First-principles data

PBE+D3(BJ) run on ZrSiTe [P4/nmm], biaxial ε∥ = +1%, (100) plane finished: V/N = 20.8 Å^3/atom [experimental value: unstrained ZrSiTe (P4/nmm): volume = 21.66 Å³/atom (295 K, diffraction)]
PBE+U run on GdFe10Si2 [Immm] finished: net spin moment = 1.02 μ_B/atom [experimental value: GdFe10Si2 (ThMn12 type, I4/mmm): saturation moment per atom = 0.885 μB (293 K)]
PBE run on MgI2, isolated sheet finished: average in-plane Young's modulus of the sheet = 26.78 N/m
r²SCAN run on ordered In0.2Ga0.4Al0.4P [Cm] (remark: doubtful) finished: conduction-band effective mass = 0.36 m_0
PET-OMat-S (machine-learned potential) run on Ga5AlP3As3 [Pmm2] finished: G_Hill = 43.41 GPa, E_Hill = 107.5 GPa
HSE06 run on Ti2CO6 [C222] finished: calculated energy gap = 4.66 eV
PBEsol run on ReNbS2Te2, isolated sheet (remark: doubtful) finished: ionization energy = 4.41 eV
optB88-vdW run on ordered ZrVGe0.5Si0.5 [P4mm] (remark: doubtful: it includes the strain energy of another functional's geometry) finished: E_f = -0.66 eV/atom
PBE run on delta-TiH2 [Fm-3m] finished: electronic DOS in a window of about ±0.2 eV centered on the Fermi energy = 0.565 states/eV per atom, mean Fermi velocity ⟨vF⟩ = 1.935 10⁵ m/s, free-carrier plasma energy averaged over all directions = 2.937 eV, ⟨ρλ⟩ (orientational average) = 10.67 10⁻¹⁶ Ω m²
GFN1-xTB (tight binding) run on Co3Ni2Si10 [C2/m], +1.2% biaxial strain in the (001) plane finished: V/N = 14.2 Å^3/atom
PBE run on Pt2SbAs [P-6m2] (remark: doubtful: it includes the strain energy of another functional's geometry) finished: E_f = -0.29 eV/atom
PBE run on CuAu-I-type GaAs0.5Sb0.5 finished: V/N = 26.8 Å^3/atom